Crystal	Symmetry	Case	Method	Remark	Result	experiment
trigonal AlAs3Ga2	P3m1	-	HSE06@PBE	-	calculated smallest direct gap 1.534 eV	-
orthorhombic S4TiW	Imma	-	r²SCAN	-	longest distance from S to its first shell of neighbours 2.435 Å	-
orthorhombic AsK4Li2P	Amm2	(001) biaxial strain, ε = -3%	GGA-PBE	-	volume 28.6 Å³/atom	-
orthorhombic AlCu2GaO4	Imm2	(001) biaxial strain, ε = -1%	DFT-LDA	-	mean electron mass 0.56 m_e	-
orthorhombic N2NbV	Pmm2	(001) biaxial strain, ε = +0.8%	GGA-PBE	without LO-TO splitting	top optical phonon 608 cm-1	-
rhombohedral CsF6Nb	R-3	-	PBE0	-	calculated smallest direct gap 8.271 eV	-
trigonal Al2NP	P3m1	-	DFT-LDA	-	bulk modulus 122 GPa	-
trigonal CaCd2P2	P-3m1	with the lattice vectors of CaCd2As2	HSE06@PBE	-	calculated band gap 1.08 eV	unstrained CaCd2P2 (P-3m1): band gap = 1.58 eV (powder, photoluminescence)